Au$_6$Cu (space group P4/mmm, No. 123) by r2SCAN => basal-plane resistivity due to electron-phonon scattering at 300 K 6.275 μΩ·cm, phonon contribution to the c-axis resistivity at 300 K 6.258 μΩ·cm, electron-phonon coupling parameter 0.191, conduction-electron mean free path at 300 K 26.21 nm
Pd$_3$Se$_2$ (space group R32, No. 155), under an applied pressure of 7.5 GPa by r2SCAN => mean density of states in a window of roughly ±0.2 eV centred on E$_F$ 0.338 states/eV per atom
MgZrIrIn (space group F$\bar{4}$3m, No. 216) by PET-MAD-S 1.6 (machine-learned potential) (remark: without LO-TO splitting) => highest Γ-point phonon frequency 283 cm⁻¹
Ra3Sr3S2O4 (space group P-1) by HSE06 => calculated lowest direct band-gap energy E$_{dir}$ 3.462 eV
chalcopyrite AgAlSe2 (space group I-42d), +2% uniaxial strain along [001] by PBEsol => volume 24.1 Å³ per atom [measured: unstrained AgAlSe2 (I-42d): volume = 23.83 Å³/atom (diffraction)]
Lu2In2Se5S (space group Cm) by optB88-vdW => volume 28.1 Å³ per atom
CdGa2O4 (space group P-42m) by LDA => volume 13.9 Å³ per atom
Rh$_2$AgCu$_3$ (space group P4/mmm, No. 123) by r2SCAN => density 10.48 g/cc, mean NN distance 2.615 angstrom, a 2.712 angstrom, cell length c 10.87 angstrom, average nearest-neighbor distance at the 14-coordinate Cu site 2.799 angstrom
MgCd$_2$STe$_2$ (space group Cm, No. 8) by PBEsol (remark: doubtful) => average electronic part of the relative permittivity 7.002, n$_{avg}$ (long-wavelength limit, mean over directions) 2.646
HfTiSe$_2$Te$_2$ (space group P$\bar{3}$m1, No. 164), uniaxial ε_[11$\bar{2}$0] = +1.5%, ε$_⊥$ = 0 by HSE06+D3(BJ) => calculated energy band gap 0.00 eV
ZnSc$_2$O (space group R3m, No. 160) by HSE06 => mean density of states in a window of roughly ±0.2 eV centred on E$_F$ 0.565 states/eV per atom, average v$_F$ 3.362 10⁵ m/s
Nb$_2$TaVC$_4$ (space group R$\bar{3}$m, No. 166) by r2SCAN => formation enthalpy -0.65 eV atom⁻¹